Calculated properties

[optB88-vdW] orthorhombic BaHfSe3 (space group Cmcm, No. 63) (remark: doubtful: it includes the strain energy of another functional's geometry): formation energy = -1.7 eV atom⁻¹
[HSE06] orthorhombic Ti3MoCo2Si3 (space group Amm2, No. 38) (remark: doubtful: it includes the strain energy of another functional's geometry): formation energy = -0.6 eV atom⁻¹
[SOGGA] monoclinic CaYO4 (space group Cm, No. 8) (remark: doubtful: it includes the strain energy of another functional's geometry): formation energy = -2.4 eV atom⁻¹
[vdW-DF3-opt1] orthorhombic Al2InGaP3Sb (space group Amm2, No. 38): formation energy = -0.4 eV atom⁻¹
[PBEsol] SnSi3CGe3 (space group Amm2): formation energy = 0.4 eV atom⁻¹
[SOGGA] trigonal LaRh2O6 (space group P-31m, No. 162): formation energy = -1.5 eV atom⁻¹
[SevenNet-l3i5 (machine-learned potential)] orthorhombic CoNiSi4 (space group Pmmn, No. 59): formation energy = -0.4 eV atom⁻¹
[PBEsol] orthorhombic Mg2InBi (space group Pmmn, No. 59): formation energy = -0.1 eV atom⁻¹
[r2SCAN] TiPdGe (space group P-62m): formation energy = -0.7 eV atom⁻¹
[PBEsol] orthorhombic Ba2Y2TeSe3H2 (space group Fmmm, No. 69): formation energy = -1.5 eV atom⁻¹
[LDA] monoclinic Ni4TeSSe6 (space group Cm, No. 8) (remark: doubtful: it includes the strain energy of another functional's geometry): formation energy = -0.3 eV atom⁻¹
[PET-OMAD-S (machine-learned potential)] L12 YPd3 (space group Pm-3m, No. 221): formation energy = -0.9 eV atom⁻¹ [lab value: formation enthalpy -316 kJ/mol (direct synthesis calorimetry)]